* rock-salt NaF [Fm-3m]: AM05 (remark: without LO-TO splitting) highest zone-center phonon frequency 225 cm⁻¹ [measured: highest zone-centre phonon = 250.5 cm⁻¹]
* PtAs2 [Pa-3]: r²SCAN+rVV10 bulk modulus 159 GPa [measured: bulk modulus = 224 GPa (cubic pyrite, powder, synchrotron X-ray diffraction in diamond anvil cell)]